TlReO4 [Pnma] | r2SCAN+rVV10 | heat of formation: -1.65 eV atom⁻¹
Ba2RhH4 [No. 139] | DFT-r2SCAN | heat of formation: -0.62 eV atom⁻¹
SiB2O5 [No. 155] | r2SCAN+rVV10 (remark: without LO-TO splitting) | highest optical phonon frequency at Γ: 1558 1/cm
ZrNF [R-3m] | DFT-r2SCAN | high-frequency dielectric constant: 5.46
LuCoGe3 [No. 65] | DFT-r2SCAN | calculated band-gap energy: 0.00 eV
PbZnVO4(OH) [No. 19] | r2SCAN+rVV10 | pressure dependence of the mean index of refraction d⟨n⟩/dP: 8.40 10⁻³ per GPa | maximum stress-optic coefficient: 8.87 per TPa | maximum M_2 (longitudinal acoustic mode): 11.72 10⁻¹⁵ s³/kg | highest value of the Brillouin figure n⁷p²/(ρv): 515 10⁻⁹ m² s/kg
Cs6MgC48 [No. 191] | DFT-r2SCAN | magnetic moment per atom: 0.00 Bohr magnetons per atom
Na2Sn2O3 [No. 31] | DFT-r2SCAN | crystal density: 4.46 g/cm3 | energy above the convex hull of competing phases: 107 meV/atom | cohesive energy: 4.00 eV atom⁻¹
NaLiMg2As2 [P4/nmm] | DD-r2SCANH with spin-orbit coupling | DD-r²SCANH E_g(min. direct) − E_g(fundamental): 0.09 eV
MgCdF4 [No. 36] | DFT-r2SCAN | maximum electromechanical coupling coefficient k_t²: 16.0 % | maximum longitudinal piezoelectric stress coefficient: 1.40 C/m2 | hydrostatic piezoelectric charge coefficient: 0.4 pC/N | minimum principal converse piezoelectric coefficient d with the field along the polar axis: -1.8 pC/N | k²_max (thickness-shear mode): 73.3 %
Ho3SbO3 [No. 12], temperature: 300 | DFT-r2SCAN | phonon thermal conductivity along the c axis at 300 K from r2SCAN Boltzmann transport calculations: 1.79 W/mK
MgZnO2 [No. 26] | DFT-r2SCAN | effective mass of electrons: 0.31 m_e
In5Sn3 [No. 51] | r2SCAN, from the Fermi surface | average plasma frequency ω_p: 4.50 eV
Pb3SnTe4 [No. 166] | PBEsol, harmonic | lowest Γ-point optical phonon frequency (PBEsol, negative if imaginary): 39 1/cm | highest Γ-point phonon frequency without LO-TO splitting (PBEsol): 126 1/cm | PBEsol frequency of the softest cell-doubling mode (negative values denote imaginary modes): 22 1/cm | PBEsol frequency of the most unstable phonon mode (negative, or 0 if no mode is unstable): 0 1/cm | maximum phonon frequency (PBEsol): 127 1/cm | average phonon wavenumber in GGA-PBEsol: 72 1/cm; vs experiment: Sn0.25Pb0.75Te (alloy, Fm-3m): highest zone-centre phonon = 35.7 cm⁻¹ (film, 300 K, infrared reflectivity)
Ge2Te3I4 [No. 12] | r2SCAN+D4 | cell volume per atom: 36.9 Å³ per atom
NaBiF6 [No. 148] | DFT-HSE06 | calculated band-gap energy: 5.37 eV